Computed values

1. monoclinic MgHfTa2O8 (space group C2): PW91 computed widest gap near the Fermi level 3.844 eV, computed gap between filled and empty levels 3.844 eV
2. β-cristobalite silica (space group I-42d): HSE06@PBE computed widest gap near the Fermi level 7.727 eV, computed gap between filled and empty levels 7.727 eV [measured: SiO2 (phase not stated): band gap = 9.0 eV (indirect)]
3. calcite-type gallium borate (space group R-3c), neutral Va_{B}, 40-atom host supercell: r2SCAN computed widest gap near the Fermi level 3.311 eV, computed gap between filled and empty levels 0.303 eV
4. triclinic MgCd2ZnTe4 (space group P1), neutral Cd_{Mg}, 32-atom host supercell: PBE0@PBE computed widest gap near the Fermi level 2.381 eV, computed gap between filled and empty levels 2.381 eV
5. ScPb2NbO6 (space group Amm2), neutral O vacancy (next to 2 Sc), 30-atom cell: PBE0 (remark: doubtful) computed widest gap near the Fermi level 2.319 eV [measured: undoped ScPb2NbO6 (alloy, Pm-3m): band gap = 3.2 eV (optical absorption edge)]
6. orthorhombic Al2AsSb (space group Pmn21), P_{As}, site fraction 1/8: HSE06@PBE computed widest gap near the Fermi level 1.401 eV, computed gap between filled and empty levels 1.401 eV
7. tetragonal Pb2HfTiO6 (space group I4mm): B3LYP computed widest gap near the Fermi level 3.962 eV, computed gap between filled and empty levels 3.962 eV
8. tetragonal WMoO6 (space group P4mm), Nb_{Mo}, site fraction 1/4: BLYP computed widest gap near the Fermi level 0.578 eV, computed gap between filled and empty levels 0.000 eV